Simulation summary

compound; space group; case; method; remark; mean atomic volume [Å³/atom]; measured
Rb3NaH4Po4; Imm2, orthorhombic; -; HSE06; -; 32.7; -
CsLiZnSe2; I-4m2, tetragonal; -; LDA; -; 23.8; -
MgHg4Se4Te; I-4m2, tetragonal; -; PBEsol; -; 29.4; -
MgCd3S2Se2; R3m; at 4.5 GPa; LDA; -; 23.8; -
ScAuAg; I4mm, tetragonal; -; OFR2; -; 18.0; -
InGa3NAs3; Amm2; -; SevenNet-0 (machine-learned potential); -; 22.7; -
Co2RhNi3Cd6; Immm, orthorhombic; -; HSE06; doubtful; 16.0; -
Ba2CdAs2; Cmc21, orthorhombic; -; PBEsol; -; 31.4; volume 32.18 Å³/atom (150 K, diffraction)
Zn6Ag2B; Fm-3m, cubic; -; PBEsol; -; 14.2; -
AgCuIn2Te4; I-4; at 4 GPa; PBEsol+D3; -; 28.2; -
Ag2SnSTeSe; Cc, monoclinic; -; HISS; -; 28.3; -
CuHg2GaSe2S2; P1, triclinic; -; r²SCAN; -; 23.6; -
ScSbS; P4/nmm; -; PBEsol; -; 21.7; -
Fe2CuPt; P4/mmm, tetragonal; -; PBEsol; -; 12.4; -
InAl3Ga2N6; Cm; -; r²SCAN+D3(BJ); -; 11.4; -
RbAlS2; Ama2, orthorhombic; -; LDA; -; 29.1; -
BC8 Si; -; +1% (111) biaxial strain; LDA; -; 18.0; unstrained Si (Ia-3): volume 18.26 Å³/atom (diffraction)
MnCu8; I4/mmm, tetragonal; -; r²SCAN; not the ground state; 11.8; -
Y6Pd2LiHg3; I4mm; -; GAM; -; 25.5; -
Zr2HfGeO8; I-4; -; vdW-DF2; -; 11.7; -
YScAl2N4; P2/m; +2.4% biaxial strain in the (001) plane; PBEsol; -; 10.9; -
PdIn; Pm-3m, cubic; -; CHGNet 0.3.0 (machine-learned potential); -; 18.1; -
Cs3KLi2P2; Pm, monoclinic; -; r²SCAN; -; 33.8; -
Ta2WB6; R-3m, rhombohedral; -; PET-OMAD-S (machine-learned potential); -; 8.9; -